Computed values

Ta2NbRu (Fm-3m), (110) surface, 13.5 Å film
functional: HISS+SOC
computed bandgap energy: 0.00 eV

Zr4NiCu (P4/mcc)
functional: DFT (PBEsol)
volume per atom: 18.0 Å3/atom

rhombohedral YZrP$_2$ (R$\bar{3}$m, no. 166)
functional: PET-OMat-S (machine-learned potential)
volume per atom: 20.3 Å3/atom

Sc3PdO (I4/mcm), (100) surface, 6.0 Å film
functional: hybrid DFT (HSE06)
computed bandgap energy: 0.00 eV

BeSiSb2 (I-42d)
functional: TASK
orientationally averaged effective hole mass (harmonic average): 0.167 m₀

tetragonal RuZn$_4$ (I4/m, no. 87)
functional: DFT (PBEsol)
remark: without LO-TO splitting
ω$_{max}$(Γ): 218 cm⁻¹

triclinic CdGa$_2$Se$_2$Te$_2$ (P1, no. 1), neutral vacant Ga site (Va$_{\mathrm{Ga}}$) (site 2 of 2), 35-atom simulation cell
functional: DFT (PBEsol)
net magnetic moment of the simulation cell (spin only): 1 Bohr magnetons
max. atomic spin moment m$_s$: 0.252 Bohr magnetons

LiC12 (P6/mmm)
functional: rev-vdW-DF2
ΔE$_f$: -0.06 eV per atom

cubic TiTaMoRu (F$\bar{4}$3m, no. 216), Sc substitutional on Ta (Sc$_{\mathrm{Ta}}$), 1 of 8 replaced
functional: r2SCAN+D3(BJ)-ATM
ΔE$_{sub}$: 0.98 eV

cubic TaMn$_2$Si (Fm$\bar{3}$m, no. 225)
functional: hybrid DFT (HSE06)
mean density of states in a window of roughly ±0.4 eV centred on E$_F$: 0.454 states/eV per atom
spin polarisation in the vicinity of the Fermi level: -99.90 %
max. atomic spin moment m$_s$: 0.779 Bohr magnetons

CsCaMnCl6 (C2), (100) surface, 3.5 Å film
functional: HSE12
net magnetization: 0.44 μB/atom

tetragonal FeCoSn$_2$ (P4/mmm, no. 123)
functional: WC
net magnetization: 0.35 μB/atom

tetragonal AgCu$_2$Al$_2$ (P4/mbm, no. 127)
functional: rev-vdW-DF2
mean density of states in a window of roughly ±0.4 eV centred on E$_F$: 0.267 states/eV per atom

trigonal Ag$_2$Cu$_3$Al$_2$ (P3m1, no. 156), Pd substitutional on Ag (Pd$_{\mathrm{Ag}}$) (next to 9 Ag and 3 Al), 25% Pd-doped
functional: SCAN+rVV10
mean density of states in a window of roughly ±0.4 eV centred on E$_F$: 0.265 states/eV per atom

monoclinic SrGeF (C2/m, no. 12)
functional: DFT (PBEsol)
CBM effective mass: 0.08 m₀

tetragonal H$_4$NI (P4/nmm, no. 129), Te substitutional on I (Te$_{\mathrm{I}}$), 1 of 8 replaced
functional: DFT-LDA
remark: doubtful
net magnetic moment of the simulation cell (spin only): 0.333 Bohr magnetons
max. atomic spin moment m$_s$: 0.229 Bohr magnetons

triclinic Ca$_2$AlGeAs (P$\bar{1}$, no. 2), P substitutional on As (P$_{\mathrm{As}}$), 1 of 6 replaced
functional: hybrid DFT (HSE06)
ΔE$_{sub}$: 0.03 eV

monoclinic TaPt$_2$Se$_3$Te$_3$(010) slab (Cm, no. 8), 5.8 Å slab
functional: DFT (r2SCAN)
work function Φ: 5.03 eV

AgSbS2 (Pnma), Pb substituting for Sb, 1 in 8
functional: DFT (r2SCAN)
cell length a: 6.317 Å
b lattice parameter: 3.892 Å
cell length c: 15.71 Å
mean distance between the dopant and its 3 nearest neighbours: 2.800 Å
change in average atomic volume: 0.886 %

monoclinic Pb$_2$FeBiO$_6$(010) slab (C2/m, no. 12), 8.5 Å slab
functional: DFT (r2SCAN)
remark: not the ground state
EA: 4.86 eV

MgO2 (Pa-3)
functional: revTPSS
computed largest energy gap near the Fermi level: 4.258 eV
computed occupied-unoccupied gap: 4.258 eV
measured: MgO2 (Pa-3): optical gap = 4.41 eV (nanostructure, UV-Vis absorption)

ZrRuRhGa (F-43m)
functional: SCAN+rVV10
mean density of states in a window of roughly ±0.2 eV centred on E$_F$: 0.084 states/eV per atom

monoclinic FeBi$_2$SnO$_6$ (P2$_1$/c, no. 14)
functional: DFT (r2SCAN)
ΔE$_f$: -1.42 eV per atom

Ge2Mg2SeS2Te (Cm)
functional: WC
CBM effective mass: 0.37 m₀